Computed values

GeSb2SeTe3 (R3m) by rev-vdW-DF2 → average volume per atom 29.7 Å3/atom
NiRuSi₄ (P4/mmm, no. 123) by PET-OMat-S (machine-learned potential) → average volume per atom 14.3 Å3/atom
Nb₄TaC₃N₂ (Amm2, no. 38) by PBE → average volume per atom 11.3 Å3/atom
Cr₂Tl (I4/mmm, no. 139) by SevenNet-l3i5 (machine-learned potential) → average volume per atom 13.5 Å3/atom
ordered In₀.₇₅Ga₀.₂₅Te (I422, no. 97) by PBEsol → average volume per atom 29.4 Å3/atom
WC-type NbN (P-6m2) by PBE → average volume per atom 10.9 Å3/atom; vs experiment: volume 10.44 Å³/atom (diffraction)
cubic perovskite BaNbO₃ (Pm-3m, no. 221) by PBEsol → average volume per atom 13.5 Å3/atom; vs experiment: volume 13.18 Å³/atom (diffraction)
Si₄Ge₂CSn (Pm, no. 6) by GFN1-xTB (tight binding) → average volume per atom 20.6 Å3/atom